DD-r2SCANH gives CaY2S3O (Cm) a calculated smallest direct gap of 4.323 eV.
HSE06 hybrid DFT gives Ge2SnS2Te (P3m1) a calculated smallest direct gap of 0.830 eV.
GW (G₀W₀@HSE06) predicts that RbKS (P42/mmc) has a calculated smallest direct gap of 4.061 eV.
GW (G₀W₀@r2SCAN) gives Sr2AuAs (R3m) a calculated smallest direct gap of 0.972 eV.
SCAN predicts that Ca2BiNbO6 (R-3) has a calculated smallest direct gap of 2.362 eV.
r2SCAN meta-GGA gives RbBaSbCl6 (P312) a calculated smallest direct gap of 3.931 eV.
HISS gives hexagonal lithium peroxide (+2% (11-20) biaxial strain) a calculated smallest direct gap of 5.481 eV. When unstrained LiO (P63/mmc) is measured, the optical gap is 3.0 eV (powder, 295 K, UV/Vis diffuse reflectance).
TASK gives SnGe2O6 (P-31m) a calculated smallest direct gap of 3.295 eV.
WC gives Pb2Hg4Se3S3 (P1) (+2% biaxial strain in the (001) plane) a calculated smallest direct gap of 1.522 eV.
LMBJ gives HfSnTe4 (I-4) a calculated smallest direct gap of 0.870 eV.
M05 predicts that Ga3AlN3P (R3m) (-1% biaxial strain in the (0001) plane) has a calculated smallest direct gap of 1.691 eV.
HISS gives ordered Mg0.25Cd0.25Zn0.5S (Cm) (+1.6% (001) biaxial strain) a calculated smallest direct gap of 3.536 eV.
DFT (PBEsol) predicts that cassiterite (tin dioxide) (+2% (100) biaxial strain) has a calculated smallest direct gap of 0.689 eV. Experimentally, SnO2 (P42/mnm) has a band gap of 3.5 eV (n-type electrode).
HSEsol gives Rb2TeBr4I2 (C2/m) (on the lattice of K2TeBr4I2) a calculated smallest direct gap of 2.517 eV.
HSE06+D3(BJ) predicts that GaSe (P63/mmc) (on the lattice of GaS) has a calculated smallest direct gap of 2.637 eV. Measurements on unstrained GaSe (P63/mmc) find a smallest direct gap of 1.97 eV (powder, diffuse reflectance).
DD-RSH-CAM predicts that Ce2N2Te (P-3m1) has a calculated smallest direct gap of 1.236 eV.
HSE06 hybrid DFT gives CsGaNH (P3m1) a calculated smallest direct gap of 2.734 eV.
r2SCAN+D3(BJ) predicts that ordered Mg0.2Hg0.4Zn0.4Te (R3m) has a calculated smallest direct gap of 0.711 eV.
evGW0@r2SCAN gives Ba2SrCdS4 (Cmmm) a calculated smallest direct gap of 2.745 eV.
HSEsol gives Au2ZnSiO4 (I-4) (constrained to the Ag2ZnSiO4 lattice) (remark: doubtful) a calculated smallest direct gap of 0.731 eV.
HSE06 hybrid DFT gives ordered Cd0.5Zn0.5SiAs2 (I-4) a calculated smallest direct gap of 1.661 eV.
HSE06 hybrid DFT predicts that ordered Cd2Sn0.5Ge0.5O4 (C2/m) (+0.5% (010) biaxial strain) has a calculated smallest direct gap of 1.880 eV, a strain energy Es of 0.446 meV atom⁻¹ and an average in-plane stress (tensile positive) of 1.076 GPa.
HSE06 hybrid DFT gives ordered PbGeP0.5As1.5 (C2) (remark: doubtful) a calculated smallest direct gap of 0.332 eV.
SCAN+rVV10 gives In4GaAlN6 (P3m1) a calculated smallest direct gap of 0.542 eV.
DD-RSH-CAM gives ordered SrS0.2Se0.8 (I4/mmm) (P = 1 GPa) a calculated smallest direct gap of 4.002 eV.
DD-RSH-CAM gives wurtzite zinc sulfide ([11-20] axis strained by -2.4%, remaining dimensions unchanged) a calculated smallest direct gap of 4.027 eV. As measured, unstrained ZnS (2H, P63mc) has a band gap of 3.91 eV (2 K, gap at Gamma).
evGW0@r2SCAN predicts that SrCd2F6 (P-31m) has a calculated smallest direct gap of 8.289 eV.
DFT (PBEsol) predicts that Na2Li2CaP2 (R-3m) has a calculated smallest direct gap of 1.334 eV.
HSE06 hybrid DFT predicts that wurtzite GaN (P63mc) (+2% biaxial strain in the (11-20) plane) has a calculated smallest direct gap of 2.832 eV. As measured, unstrained GaN (wurtzite, P63mc) has a band gap of 3.5 eV (300 K).
DSH predicts that CsKIn2O2 (Cm) has a calculated smallest direct gap of 2.338 eV.
HLE17 predicts that Rb2MgGeTe4 (I-42m) (-1.6% biaxial strain in the (100) plane) has a calculated smallest direct gap of 1.306 eV.
HSE06 hybrid DFT predicts that Hg2PCl2 (C2/m) has a calculated smallest direct gap of 3.155 eV.